DFT results

At the HSE06+D3 level, C4H7BrINS2 (Cc) shows a minimum first-shell distance around S of 1.692 angstrom and a longest S bond length in the first coordination shell of 1.809 angstrom. According to PBEsol, Hf2GaC (R3m) has a density of electronic states g(E) within roughly 0.2 eV on either side of the Fermi level of 0.273 states/eV per atom, a mean Fermi velocity ⟨v_F⟩ of 5.868 10⁵ m/s, a VRH shear modulus G of 103.0 GPa, a modulus of elasticity (Hill average) of 250.3 GPa, a c11 of 306.7 GPa and a c12 of 77.02 GPa. At the MS-PBEl level, Y4P3Bi (Cmmm, #65) (remark: doubtful: it includes the strain energy of another functional's geometry) shows a formation energy per atom of -1.48 eV/atom. At the PBEsol level, Y2ZrO2 (I4/mmm, #139) shows a formation energy per atom of -2.02 eV/atom. At the PBEsol level, BiO2 (C2/c, #15) ((100) plane strained biaxially by -1.5%) shows an electron band mass of 0.58 m₀. At the HSE06 level, Zn2Hg2SSe3 (R3m, #160) shows a calculated E_gap of 0.55 eV. According to AM05, Na2Mn3Cl8 (R-3m, #166) (up-up-down spin configuration) has a largest on-site spin moment of 4.482 μ_B and a relative total energy (ferromagnetic start = 0) of -10.94 meV per Mn atom. At the MACE-MPA-0 (machine-learned potential) level, BaZrPd2Sb2 (P-3m1, #164) ((0001) plane strained biaxially by -1.5%) shows a V/N of 24.8 Å^3/atom. According to PET-MAD-S 1.6 (machine-learned potential), RbLiAgF6 (P-31c, #163) has a minimum optical phonon frequency ω_min at the Γ point (imaginary modes negative) of -176.0 cm^-1. At the evGW0@r²SCAN level, InAlP2 (P3m1, #156) (at the lattice parameters of InAlAs2) shows a calculated E_gap of 1.93 eV. Experimentally, In0.5Al0.5P (zincblende random alloy, F-43m) has a smallest direct gap of 2.6 eV (film, low-temperature optical absorption). According to PBEsol, Pt4Ni5 (I4/mmm) has a net magnetic moment μ of 0.49 Bohr magnetons per atom. According to LDA, Cr4Zn2CS (P-3m1, #164) (remark: not the ground state) has a density of electronic states g(E) within roughly 0.2 eV on either side of the Fermi level of 1.024 states/eV per atom, a spin polarisation near the Fermi level of 14.23 % and a largest on-site spin moment of 0.553 μ_B. According to PET-OMat-S (machine-learned potential), In3Al2P3As2 (Cm, #8) has a V/N of 25.1 Å^3/atom. At the HSE12s level, Mo2TaVSe8 (Pmm2, #25) shows a calculated E_gap of 0.00 eV. At the SOGGA level, W3Co2Al3 (P-62m, #189) ((11-20) plane strained biaxially by +1.2%) shows a density of electronic states g(E) within roughly 0.2 eV on either side of the Fermi level of 0.665 states/eV per atom, a total energy per atom referenced to zero strain of 3.733 meV per atom and an avg. in-plane stress (+ = tension) of 3.658 GPa. At the r2SCAN level, K3Mg2F7 (I4/mmm, #139) shows a ρ of 3.010 g/cc, a mean distance to the closest neighbouring atom of 2.158 angstrom, a unit cell dimension a of 3.960 angstrom and a mean Mg-site bond distance (CN = 6) of 1.984 angstrom.